Li₂CoCrO₄ (P2/m), Ni replacing Co, 1 in 8 by HSE06 (remark: doubtful: the result may owe much to the strain of another method's geometry) => theoretical largest gap near EF 2.193 eV, theoretical HOMO-LUMO gap 0.936 eV
Sc5In3N8 (P2/m) by r2SCAN => theoretical largest gap near EF 1.279 eV, theoretical HOMO-LUMO gap 1.279 eV
AgCoF4 (Cmmm) by r2SCAN (remark: not the ground state) => theoretical largest gap near EF 0.397 eV, theoretical HOMO-LUMO gap 0.397 eV
Sr₆S₅Se (C2/m), Sc replacing Sr (site 1 of 2), 1 in 24 by PBEsol => theoretical largest gap near EF 2.103 eV, theoretical HOMO-LUMO gap 0.000 eV
InSbSe (Cm), Te replacing Se (site 2 of 2), 1 in 12 by r²SCANh => theoretical largest gap near EF 1.661 eV, theoretical HOMO-LUMO gap 1.661 eV
2H-tungsten diselenide, Pt replacing W, 1 in 8 by GW (G₀W₀@HSE06) => theoretical largest gap near EF 0.733 eV, theoretical HOMO-LUMO gap 0.733 eV; vs expt.: undoped WSe2 (2H, P63/mmc): band gap = 1.3 eV (time-resolved ARPES)
Mg₂HgZnS₄ (I4̄2m) by HSE06 => theoretical largest gap near EF 2.869 eV, theoretical HOMO-LUMO gap 2.869 eV
SrHOI (C2/m), neutral vacancy on the H sublattice, 32-atom cell by r2SCAN => theoretical largest gap near EF 2.974 eV, theoretical HOMO-LUMO gap 1.633 eV
ZrNbO4F (P2221) by r²SCAN0 => theoretical largest gap near EF 5.805 eV, theoretical HOMO-LUMO gap 5.805 eV
TlCdZrF₇ (Cmcm), neutral vacancy on the Tl sublattice, 40-atom cell by DD-RSH-CAM => theoretical largest gap near EF 4.860 eV, theoretical HOMO-LUMO gap 3.495 eV, net μ_spin per cell 1 Bohr magnetons, largest local magnetic moment (spin contribution) 0.523 Bohr magnetons
Y₆ScGaN₈ (R3̄m), neutral interstitial H, 48-atom cell by LDA => theoretical largest gap near EF 0.352 eV, theoretical HOMO-LUMO gap 0.000 eV
ZrSn2O6 (P-31m) by HSE06 => theoretical largest gap near EF 5.015 eV, theoretical HOMO-LUMO gap 5.015 eV
Hf₅ZrN₄O₆ (Cm) by DSH => theoretical largest gap near EF 5.093 eV, theoretical HOMO-LUMO gap 5.093 eV
trirutile MgBi₂O₆, Te replacing Bi, 1 in 8 by HSE06 => theoretical largest gap near EF 0.769 eV, theoretical HOMO-LUMO gap 0.000 eV; vs expt.: undoped MgBi2O6 (trirutile, P42/mnm): band gap = 1.61 eV
AgCu₂BiF₈ (I422), neutral interstitial Ag, 24-atom cell by LDA => theoretical largest gap near EF 1.828 eV, theoretical HOMO-LUMO gap 0.000 eV
MgZn₂O₃ (Amm2), neutral Mg-on-Zn antisite defect (site 4 of 4), 24-atom cell by PBE0 => theoretical largest gap near EF 3.902 eV, theoretical HOMO-LUMO gap 3.902 eV; vs expt.: MgZn2O3 (alloy, P63mc): band gap = 3.99 eV (film, optical transmission)
La₃LuO₆ (R3̄), neutral vacancy on the O sublattice (site 1 of 2), 40-atom cell by HSE06 => theoretical largest gap near EF 3.692 eV, theoretical HOMO-LUMO gap 1.617 eV
SrSnF₆ (R3̄), neutral Sn-on-Sr antisite defect, 32-atom cell by LDA => theoretical largest gap near EF 3.909 eV, theoretical HOMO-LUMO gap 3.909 eV
manganese carbodiimide (MnCN₂) (R3̄m), O replacing N, 1 in 16 by OFR2 => theoretical largest gap near EF 1.137 eV, theoretical HOMO-LUMO gap 0.000 eV; vs expt.: undoped MnCN2 (R-3m): band gap = 3.4 eV (powder, 295 K, N K-edge X-ray emission and absorption)
monoclinic yttrium oxide (C2/m), Sc replacing Y (site 1 of 3), 1 in 18 by DD-r²SCANH => theoretical largest gap near EF 6.713 eV, theoretical HOMO-LUMO gap 6.713 eV; vs expt.: undoped Y2O3 (Ia-3): band gap = 5.6 eV (approximate value)
Cs₂AcYS₄ (P2/m) by DSH => theoretical largest gap near EF 4.125 eV, theoretical HOMO-LUMO gap 4.125 eV
AgAlGeSe4 (I-4), neutral Ag-on-Ge antisite, 35-atom cell by ωB97X (remark: doubtful: a hybrid seldom loses a moment, so this one has probably kept a false state from its start) => theoretical largest gap near EF 2.920 eV, theoretical HOMO-LUMO gap 0.000 eV, net μ_spin per cell 0.000 Bohr magnetons, largest local magnetic moment (spin contribution) 0.000 Bohr magnetons; vs expt.: undoped AgAlGeSe4 (phase not stated): band gap = 2.02 eV
chalcopyrite copper gallium sulfide by HISS => theoretical largest gap near EF 2.878 eV, theoretical HOMO-LUMO gap 2.878 eV; vs expt.: band gap = 2.33 eV
calcium titanate (CaTiO₃) (Imma), N replacing O (4-fold site), 1 in 24 by PBE0 (remark: doubtful) => theoretical largest gap near EF 2.749 eV; vs expt.: undoped CaTiO3 (Pnma): band gap = 3.5 eV (powder)
Ag2HgSnS2Se2 (C2) by evGW0@r²SCAN => theoretical largest gap near EF 0.386 eV, theoretical HOMO-LUMO gap 0.386 eV
γ-GaSe (R3m), Mg substituting for Se (site 1 of 2), 1 in 14 by HSE06+D3(BJ) => theoretical largest gap near EF 0.736 eV, theoretical HOMO-LUMO gap 0.000 eV; vs expt.: undoped GaSe (R3m): band gap = 2.01 eV (295 K, photoluminescence peak)
Hg₂Mo₂O₇ (P2/c), Zn replacing Hg, 1 in 8 by HSE06 => theoretical largest gap near EF 3.099 eV, theoretical HOMO-LUMO gap 3.099 eV
Rb₂LiAlH₆ (P3̄m1), neutral Al-on-Li antisite defect, 60-atom cell by r2SCAN => theoretical largest gap near EF 2.297 eV, theoretical HOMO-LUMO gap 0.321 eV
MgZnMo₂N₄ (P3̄m1), P replacing N (next to 3 Mg and 3 Mo), 1 in 16 by LDA => theoretical largest gap near EF 0.523 eV, theoretical HOMO-LUMO gap 0.523 eV
calcium selenite (CaSeO₃) (P2₁/c) by TM => theoretical largest gap near EF 4.498 eV, theoretical HOMO-LUMO gap 4.498 eV
Sn₃S₄Se₂, isolated sheet by HSE06 => theoretical largest gap near EF 1.792 eV, theoretical HOMO-LUMO gap 1.792 eV
pyrite-type tin dioxide (Pa3̄), Ca replacing Sn, 1 in 16 by DD-RSH-CAM (remark: doubtful: the run may have ended in a false, metastable or unconverged electronic or spin state) => theoretical largest gap near EF 1.735 eV, theoretical HOMO-LUMO gap 0.000 eV, largest local magnetic moment (spin contribution) 0.315 Bohr magnetons; vs expt.: undoped SnO2 (P42/mnm): band gap = 3.5 eV (approximate)